Q: What does r2SCAN meta-GGA give for VAl2 in P6/mmm?
A: The density of states within about 0.2 eV of the Fermi level is 0.982 states/eV per atom and the mean Fermi velocity is 2.265 10⁵ m/s.

Q: What does r2SCAN meta-GGA give for Sr2ScLaIr in P4/mmm?
A: The energy of formation is 0.03 eV/atom.

Task: estimate the r2SCAN+rVV10 result for ordered GaAs₀.₈Sb₀.₂ in I4̄, no. 82 (fixed In₅As₄Sb cell).
Answer: calculated band gap 0.00 eV

Task: estimate the HSE06 hybrid DFT result for zirconium germanate in I4₁md, no. 109.
Answer: calculated smallest direct gap 3.856 eV

Q: What does r2SCAN+SOC give for PtAu₃ in I4/mmm, no. 139?
A: The density of states within about 0.2 eV of the Fermi level is 0.338 states/eV per atom and the mean Fermi velocity is 8.356 10⁵ m/s.

Q: What does DFT (PBEsol) give for InTi₂NbB in P4/mmm, no. 123 (fixed HfTi₂InB cell)?
A: The resistivity from phonons at 300 K (in the basal plane) is 100.1 μΩ cm, the resistivity from phonons at 300 K (along c) is 60.88 μΩ cm, the electron-phonon coupling constant λ is 0.522 and the electrons' mean free path at 300 K is 2.092 nm.

Task: estimate the r2SCAN meta-GGA result for In₃PAs₂ in Imm2, no. 44.
Answer: calculated smallest direct gap 0.370 eV
In the lab, In3PAs2 (alloy, F-43m) shows a band gap of 0.7 eV (0 K, transmission edge and photoluminescence).

Task: estimate the r2SCAN+D3(BJ) result for NbSe₂H in R3m, no. 160.
Answer: hole mass (harmonic mean over directions) 1.082 m_e